Simulation summary

half-Heusler titanium nickel tin / DFT (LDA) / isotropic shear modulus: 78.1 GPa / isotropic Young's modulus: 200 GPa / isotropic Poisson's ratio: 0.278 / elastic constant C11: 263 GPa / elastic constant C12: 93.4 GPa / elastic constant C13: 93.4 GPa; vs expt.: shear modulus = 67.5 GPa (half-Heusler, isotropic polycrystal, printed as c44, RUS), Young's modulus = 171.6 GPa (half-Heusler, polycrystal, hot-pressed, RUS), Poisson's ratio = 0.271 (half-Heusler, polycrystal, hot-pressed)
Ti5Si3 (P63/mcm) / RPBE / isotropic shear modulus: 90.8 GPa / isotropic Young's modulus: 222 GPa / isotropic Poisson's ratio: 0.221 / elastic constant C11: 268 GPa / elastic constant C12: 104 GPa / elastic constant C13: 49.6 GPa; vs expt.: shear modulus = 96 GPa (single crystal, Hill average of elastic constants measured by resonance), Young's modulus = 235 GPa (polycrystal, nanoindentation at 50 mN), Poisson's ratio = 0.22 (hexagonal D88 (Mn5Si3 type), single crystal, derived from measured single-crystal elastic constants), C11 = 285 GPa (hexagonal Ti5Si3, 298 K), C12 = 106 GPa (single crystal, rectangular parallelepiped resonance), C13 = 53.4 GPa (single crystal, rectangular parallelepiped resonance)
neodymium hexaboride (Pm-3m, #221) / r2SCAN+D4 / isotropic shear modulus: 121 GPa / isotropic Young's modulus: 298 GPa / isotropic Poisson's ratio: 0.231 / elastic constant C11: 494 GPa / elastic constant C12: 29.8 GPa / elastic constant C13: 29.8 GPa; vs expt.: C11 = 469 GPa (single crystal, 200 K, ultrasonic), C12 = 73 GPa (single crystal, 200 K, ultrasonic)
gray As (R-3m) / vdW-DF-cx / isotropic shear modulus: 38.8 GPa / isotropic Young's modulus: 94.0 GPa / isotropic Poisson's ratio: 0.212 / elastic constant C11: 144 GPa / elastic constant C12: 42.7 GPa / elastic constant C13: 30.5 GPa; vs expt.: Young's modulus = 39 GPa, C11 = 130 GPa (trigonal, single crystal, 298 K), C12 = 19.7 GPa (α-As), C13 = 64.3 GPa (trigonal, single crystal, 298 K)